Pb4SeSTe2 in P4/mmm / GGA-PBEsol / computed band gap 0.00 eV
Ba<sub>2</sub>ZrTiO<sub>6</sub> in P4/mmm / HSE / computed band gap 3.73 eV [lab value: Ba2ZrTiO6 (alloy, Pm-3m): band gap = 3.3 eV (diffuse reflectance)]
In<sub>2</sub>GaAlO<sub>6</sub> in R3, +3% uniaxial strain along [0001] / GGA-PBE / mean transverse strain -0.529 %
Pb<sub>2</sub>InVO<sub>6</sub> in Pmm2, +2% biaxial strain in the (001) plane / rev-vdW-DF2 / energy relative to the unstrained cell 4.987 meV/atom / mean in-plane stress, positive in tension 2.668 GPa
FeCoPtNi in Pmmm / EAM (force field) (remark: without LO-TO splitting) / highest zone-center phonon 278 cm-1
GeZrO<sub>4</sub> in P-4m2, on the lattice of HfZrO4 / GGA-PBE / computed band gap 0.21 eV
In<sub>2</sub>AlP<sub>2</sub>As in P3m1 / PBE0@PBE / computed band gap 1.84 eV
Al<sub>3</sub>As<sub>3</sub>N<sub>8</sub> in Pm / PET-OMat-S (machine-learned potential) / shear modulus (Hill average) 73.48 GPa / Young's modulus (Hill average) 183.7 GPa
BaCaSb<sub>4</sub>O<sub>12</sub> in P-31m / MACE-MPA-0+D3(BJ) (machine-learned potential) / elastic constant C44 42.28 GPa
hexagonal BN, +3% uniaxial strain along [0001] / optB88-vdW / energy relative to the unstrained cell 1.163 meV/atom / uniaxial stress, positive in tension 1.228 GPa
HfSn<sub>3</sub>O<sub>8</sub> in P2/m, +2.4% biaxial strain in the (001) plane, other dimensions held / GGA-PBE / computed smallest direct gap 0.639 eV
ZrNb3Si4 in Pmm2 / PET-OMAD-S (machine-learned potential) / bulk modulus 151 GPa
Ni<sub>4</sub>TiGeO<sub>8</sub> in F-43m, +2.25% biaxial strain in the (111) plane / r²SCAN / largest spin moment on one atom 1.645 μB
rhombohedral perovskite BiAlO<sub>3</sub>, +2.4% uniaxial strain along [0001], other dimensions held / vdW-DF2 / hole mass (harmonic mean over directions) 2.027 m_e
Fe<sub>4</sub>PtPdNi<sub>2</sub> in Pmm2, -4.5% biaxial strain in the (100) plane / GGA-PBEsol / lattice constant a 3.813 Å / lattice constant b 3.490 Å / lattice constant c 7.014 Å / density 11.43 g/cm³ / mean distance to the nearest neighbour 2.461 Å / shortest distance from Ni to its first shell of neighbours 2.446 Å
KLiNb<sub>2</sub>O<sub>6</sub> in R3, -3% biaxial strain in the (0001) plane / PBE+D2 / computed smallest direct gap 4.097 eV
FeCoNi<sub>2</sub> in F-43m / GGA-PBE / density of states within about 0.2 eV of the Fermi level 1.051 states/eV per atom / mean Fermi velocity 2.401 10⁵ m/s / spin polarisation near the Fermi level -66.74 % / largest spin moment on one atom 2.639 μB
TaNbCN in Cm, -1.2% uniaxial strain along [010] / GGA-PBEsol / computed band gap 0.00 eV
MgZnO<sub>2</sub> in P3m1, +1.5% uniaxial strain along [0001] / vdW-DF-C09 / computed band gap 1.81 eV [lab value: MgZnO2 (alloy, P63mc): band gap = 4.5 eV (film)]
Al<sub>3</sub>NP<sub>2</sub> in P3m1 / r²SCAN / lowest optical phonon at the zone centre (negative if imaginary) 99.89 cm⁻¹
Mo3Ti4N7 in C2/m / WC / density of states within about 0.4 eV of the Fermi level 0.391 states/eV per atom
pyrite-type RuS<sub>2</sub>, +1.5% biaxial strain in the (001) plane / GGA-PBEsol / computed band gap 0.47 eV [lab value: unstrained RuS2 (Pa-3): band gap = 1.3 eV (indirect)]
GeSnS4 in I-4 / r²SCAN / electron effective mass 0.42 m_e
GeSSe in P3m1 / r2SCAN+rVV10 (remark: doubtful) / hole mass (harmonic mean over directions) 0.525 m_e